Computed values

When a sheet of SnNb2S6 in C2/m (2 layers) is calculated with LDA, the calculated bandgap energy is 0.00 eV.
We ran GGA-PBE on the (010) surface of SnSiO4 in Cmmm (9.8 Å film) and found that its calculated bandgap energy is 1.24 eV.
When a (111) film of LaH2 (about 10 Å thick, with Br for the outermost H) is calculated with GGA-PBEsol, the calculated bandgap energy is 0.00 eV.
When the (110) surface of RbInS2 in I-42d (10.4 Å film) is calculated with GGA-PBEsol, the calculated bandgap energy is 2.07 eV.
When a freestanding sheet of SbAsN₂ is calculated with GGA-PBE, the calculated bandgap energy is 1.84 eV.
We ran r²SCAN on SnGeSeTe in R3m and found that its calculated bandgap energy is 0.53 eV.
When Sc₂In₂Al₃GaO₁₂ in R3, No. 146 is calculated with revTPSS, the calculated bandgap energy is 3.33 eV.
Experiment gives Si0.5Ge0.5 (alloy, amorphous) an optical gap of 1.45 eV (film, hydrogenated a-Si,Ge:H, about 50 at.% Ge, glow discharge, Tauc plot). When zincblende Si₀.₅Ge₀.₅ in F4̄3m, No. 216 is calculated with GGA-PBEsol, the calculated bandgap energy is 0.46 eV.
We ran rev-vdW-DF2 on trigonal iron thiogallate and found that its calculated bandgap energy is 0.00 eV.
Measurements on bulk GaSb (zincblende, F-43m) find a band gap of 0.81 eV (4 K). We ran r²SCAN on the (110) surface of zinc-blende GaSb in F-43m (10.8 Å film) and found that its calculated bandgap energy is 0.69 eV.
Experiment gives PdSe2 (orthorhombic, Pbca) a band gap of 0.4 eV (polycrystal, thermal gap, p-type). We ran r²SCAN on a (010) slab of palladium diselenide in Pa3̄, No. 205 (t_film = 6.4 Å) (remark: doubtful: so small a gap may close between the k-points) and found that its calculated bandgap energy is 0.07 eV.
As measured, bulk Ni3Sn4 (C2/m) has a band gap of 0 eV (metallic, no gap). We ran GGA-PBEsol on the (110) surface of Ni3Sn4 in C2/m (7.8 Å film) and found that its calculated bandgap energy is 0.00 eV.
When ordered AlP₀.₅As₀.₅ in R3m, No. 160 is calculated with revPBE, the calculated bandgap energy is 1.43 eV.
When gamma-lithium metaaluminate is calculated with HSE06@PBE, the calculated bandgap energy is 6.44 eV.
When SiO2 (P3221) is measured, the band gap is 9.0 eV (quartz, approximate). When α-quartz silicon dioxide in P3₂21, No. 154 is calculated with AM05, the calculated bandgap energy is 5.87 eV.
When a freestanding sheet of ordered In₀.₅Ga₀.₅Se in R3m, No. 160 (N = 2 layers) is calculated with PBE+D3(BJ), the calculated bandgap energy is 1.01 eV.